DFT results

## scheelite strontium tungsten oxide
PET-OMat-S (machine-learned potential) results
volume: 15.3 Å³ per atom

## TaSe2 [Fmm2], -2% biaxial strain in the (010) plane
optB88-vdW results
volume: 22.4 Å³ per atom
observed: unstrained TaSe2 (P63/mmc): volume = 21.58 Å³/atom (diffraction)

## SbCl₅ (antimony(V) chloride) [P6₃/mmc, hexagonal], P = 1.5 GPa
HSE06+D3 results
electron effective mass: 0.39 electron masses

## MoO₄Pt [P1̄, triclinic]
LDA results
density of states within about 0.4 eV of the Fermi level: 0.357 states/eV per atom